We ran WC on tetragonal GeSiZr4 (P4/nbm) ((1,1) superlattice) and found that its density of electronic states g(E) within roughly 0.4 eV on either side of the Fermi level is 0.586 states/eV per atom.

When ScTiCuAl3 (P-6m2) (2 + 2 superlattice) is calculated with MACE-MPA-0 (machine-learned potential), the polycrystalline shear modulus in the Voigt-Reuss-Hill approximation is 62.82 GPa, the VRH Young's modulus is 152.2 GPa, the Voigt-Reuss-Hill Poisson ratio ν_VRH is 0.211, the longitudinal acoustic velocity (polycrystalline average) is 6.542 km s⁻¹, the transverse wave speed c_T in a polycrystalline solid is 3.959 km s⁻¹ and the θ_D from the mean sound velocity is 512.9 K.

When Hf2Sc2IrNi2Zn (R-3m) (2 + 2 superlattice) is calculated with r2SCAN, the volume per atom is 16.7 A^3/atom.

We ran rev-vdW-DF2 on Hf2Sn2S2Se5Te (P3m1) (2 + 2 superlattice) and found that its volume per atom is 25.5 A^3/atom.

When hexagonal Gd2O3 is calculated with MACE-MPA-0 (machine-learned potential), the volume per atom is 14.4 A^3/atom. As measured, Gd2O3 (Ia-3) has a volume of 15.80 Å³/atom (293 K, diffraction).

We ran PBEsol on tetragonal Co6TaTi (P4/nmm) ((2,2) superlattice) and found that its calculated density is 10.51 g/cm³, its a is 3.583 Å and its mean Ta–neighbor distance (12 nearest neighbors) is 2.547 Å.

We ran optPBE-vdW on a sheet of InSb2Te4 (two layers, turned 180°, Te over a deeper Te) (remark: doubtful) and found that its density of electronic states g(E) within roughly 0.2 eV on either side of the Fermi level is 0.546 states/eV per atom.

When tetragonal CoFeNi2 (P4/mmm) is calculated with PET-OMat-S (machine-learned potential), the polycrystalline shear modulus in the Voigt-Reuss-Hill approximation is 92.16 GPa, the VRH Young's modulus is 237.7 GPa, the c11 is 248.6 GPa, the c12 is 177.2 GPa, the c13 is 140.2 GPa and the c33 is 282.7 GPa.

We ran LAK on Pd6SnPb (R-3m) (2 + 2 superlattice) (remark: doubtful: the k-mesh, or the interpolation on it, may be too coarse) and found that its density of electronic states g(E) within roughly 0.4 eV on either side of the Fermi level is 0.391 states/eV per atom.

When A15 GaMo3 is calculated with HSEsol (remark: doubtful: the k-mesh, or the interpolation on it, may be too coarse), the density of electronic states g(E) within roughly 0.4 eV on either side of the Fermi level is 0.360 states/eV per atom.

We ran r2SCAN on monoclinic AuCuNiSr (Pc) ((2,2) superlattice) and found that its volume per atom is 20.9 A^3/atom.

We ran LAK on fluorite-type O2Sn (Fm-3m) and found that its volume per atom is 11.0 A^3/atom. Measurements on O2Sn (P42/mnm) find a volume of 11.91 Å³/atom (diffraction).

We ran MS2 on CdTe (P63/mmc) and found that its calculated E_gap is 0.00 eV. As measured, CdTe (phase not stated) has a band gap of 1.5 eV (bulk crystal).

We ran PBEsol on Hf2CoSb (P21/m) and found that its density of electronic states g(E) within roughly 0.4 eV on either side of the Fermi level is 0.694 states/eV per atom.

We ran r2SCAN on monoclinic BaSb4Sr (Pm) ((1,1) superlattice) and found that its density of electronic states g(E) within roughly 0.4 eV on either side of the Fermi level is 0.173 states/eV per atom.

We ran PBEsol on MnP-type IrSi (Pnma) and found that its volume per atom is 14.0 A^3/atom. Measurements on IrSi (Pnma) find a volume of 13.99 Å³/atom (diffraction).

When tetragonal CsMg2RbSb2 (P4mm) is calculated with HSEsol, the incompressibility is 21 GPa.

We ran r2SCAN on HfTiCSi (Pm) and found that its a is 4.830 Å, its length of lattice vector b is 3.243 Å, its cell parameter along the c axis is 7.281 Å, its calculated density is 7.846 g/cm³, its avg. NN distance r_NN is 2.225 Å and its interaxial angle β in the conventional cell is 98.53 deg.

We ran PET-OMAD-S (machine-learned potential) on trigonal AgHf4HgN2 (P-3m1) ((2,2) superlattice) and found that its incompressibility is 150 GPa.

We ran EV93 on AgCu (Cmmm) and found that its density of electronic states g(E) within roughly 0.4 eV on either side of the Fermi level is 0.283 states/eV per atom.

We ran PBEsol on trigonal MgNi2Si2Sr (P-3m1) and found that its density of electronic states g(E) within roughly 0.4 eV on either side of the Fermi level is 0.469 states/eV per atom.

We ran r2SCAN on orthorhombic FeNbV (Pmmn) ((2,2) superlattice) and found that its E_f is 0.11 eV/atom.

We ran PBEsol on rhombohedral B4NbW (R3m) ((1,1) superlattice) and found that its density of electronic states g(E) within roughly 0.4 eV on either side of the Fermi level is 0.239 states/eV per atom.

We ran MACE-MPA-0 (machine-learned potential) on Cs3CuAgI (P4/mmm) (1 + 1 superlattice) and found that its polycrystalline shear modulus in the Voigt-Reuss-Hill approximation is 4.25 GPa, its VRH Young's modulus is 11.01 GPa, its c11 is 20.89 GPa, its c12 is 4.26 GPa, its c13 is 3.54 GPa and its c33 is 16.91 GPa.

When rhombohedral BiCs2S4Sb (R3m) ((1,1) superlattice) is calculated with MN15-L, the m_e* is 0.29 m_e.

When alpha-cristobalite GeO2 (P41212) is calculated with GLLB-SC, the calculated E_gap is 6.39 eV. Experimentally, GeO2 (amorphous) has an optical gap of 5.6 eV (absorption edge, fused glass).

When orthorhombic AgHf2HgNi8 (Pmn21) ((2,2) superlattice) is calculated with r2SCAN, the volume per atom is 13.0 A^3/atom.

When monoclinic Al2Hf3Ti3 (P21/m) ((2,2) superlattice) is calculated with MACE-MPA-0 (machine-learned potential), the incompressibility is 122 GPa.

We ran HSE06 on AlB2-type B2Ti and found that its calculated E_gap is 0.00 eV. When B2Ti (P6/mmm) is measured, the band gap is 0 eV (a metal, no gap).

When hexagonal C2GeSnV4 (P-6m2) ((1,1) superlattice) is calculated with optB88-vdW (remark: doubtful: it includes the strain energy of another functional's geometry), the E_f is -0.44 eV/atom.

We ran r2SCAN on trigonal CaO2Sr (P-3m1) ((3,3) superlattice) and found that its m_e* is 0.59 m_e.

We ran PET-OMat-S (machine-learned potential) on orthorhombic GeLaNiSn (Cmcm) and found that its volume per atom is 21.8 A^3/atom.